Calculated properties

ordered Ba₀.₇₅Sr₀.₂₅TiO₃ (space group I4mm, #107) by r²SCAN (remark: has imaginary modes; without LO-TO splitting) -> maximum zone-center phonon frequency (no LO-TO splitting) 768 cm^-1
Cu₂CaSiSe₄ (space group I4̄2m, #121) by r²SCAN (remark: without LO-TO splitting) -> maximum zone-center phonon frequency (no LO-TO splitting) 411 cm^-1
Sr₃GeO₅ (space group P4̄3m, #215) by r²SCAN (remark: without LO-TO splitting) -> maximum zone-center phonon frequency (no LO-TO splitting) 767 cm^-1
Mg₄As₂O (space group I4/mmm, #139) by r²SCAN (remark: without LO-TO splitting) -> maximum zone-center phonon frequency (no LO-TO splitting) 517 cm^-1
paraelectric SbSI by r²SCAN+rVV10 (remark: without LO-TO splitting) -> maximum zone-center phonon frequency (no LO-TO splitting) 325 cm^-1
InNbO4 (space group Pnc2) by r²SCAN (remark: without LO-TO splitting) -> maximum zone-center phonon frequency (no LO-TO splitting) 837 cm^-1 [lab value: InNbO4 (P2/c): highest zone-centre phonon = 817 cm⁻¹ (powder, Raman spectroscopy)]
ZnCa (space group Cmcm, #63) by r²SCAN (remark: without LO-TO splitting) -> maximum zone-center phonon frequency (no LO-TO splitting) 184 cm^-1
BeZn₃O₄ (space group Pmn2₁, #31) by r²SCAN (remark: without LO-TO splitting) -> maximum zone-center phonon frequency (no LO-TO splitting) 721 cm^-1